Calculated properties

## LaCoGe₂ (space group Cmcm)
DFT (r2SCAN) results
remark: the magnetic order is undecided
maximum on-site magnetic moment: 0.97 Bohr magnetons
magnetisation μ0M: 0.13 T
magnitude of the spin polarisation P at the Fermi energy: 10 %
ferromagnetic stabilization energy relative to the lowest competing magnetic order: 5 meV per magnetic atom

## MnP2 (space group Pnnm)
DFT (r2SCAN) results
maximum on-site magnetic moment: 1.68 Bohr magnetons
magnetisation μ0M: 0.00 T
magnitude of the spin polarisation P at the Fermi energy: 0.0 %
ferromagnetic stabilization energy relative to the lowest competing magnetic order: -48 meV per magnetic atom

## BaMnAsF (space group P4/nmm)
DFT (r2SCAN) results
maximum on-site magnetic moment: 4.02 Bohr magnetons
magnetisation μ0M: 0.00 T
ferromagnetic stabilization energy relative to the lowest competing magnetic order: -422 meV per magnetic atom
expt.: ordered moment = 3.65 μB (tetragonal ZrCuSiAs-type, for Mn, 4 K, neutron powder diffraction)

## Ti₆MoGe (space group I4/mmm)
DFT (r2SCAN) results
maximum on-site magnetic moment: 1.01 Bohr magnetons
magnetisation μ0M: 0.48 T
magnitude of the spin polarisation P at the Fermi energy: 3 %
ferromagnetic stabilization energy relative to the lowest competing magnetic order: 24.9 meV per magnetic atom

## LaNi₂ (space group Cmmm)
DFT (r2SCAN) results
remark: the magnetic order is undecided
maximum on-site magnetic moment: 0.25 Bohr magnetons
magnetisation μ0M: 0.00 T
magnitude of the spin polarisation P at the Fermi energy: 0.0 %
ferromagnetic stabilization energy relative to the lowest competing magnetic order: -1.4 meV per magnetic atom

## Li2Ca3N6 (space group P63/mcm)
r2SCAN+rVV10 results
remark: the magnetic order is undecided
maximum on-site magnetic moment: 0.06 Bohr magnetons
magnetisation μ0M: 0.02 T
magnitude of the spin polarisation P at the Fermi energy: 16 %
ferromagnetic stabilization energy relative to the lowest competing magnetic order: 3 meV per magnetic atom

## MnCoNiGe (space group F4̄3m)
DFT (r2SCAN) results
maximum on-site magnetic moment: 3.64 Bohr magnetons
magnetisation μ0M: 1.44 T
magnitude of the spin polarisation P at the Fermi energy: 36 %
ferromagnetic stabilization energy relative to the lowest competing magnetic order: 106 meV per magnetic atom
expt.: MnCoNiGe (alloy, Fm-3m): saturation moment per atom = 1.025 μB (5 K, magnetisation isotherm to 50 kOe)

## LiCo₂O₄ (space group Imma)
r2SCAN+U results
maximum on-site magnetic moment: 1.07 Bohr magnetons
magnetisation μ0M: 0.00 T
ferromagnetic stabilization energy relative to the lowest competing magnetic order: -18 meV per magnetic atom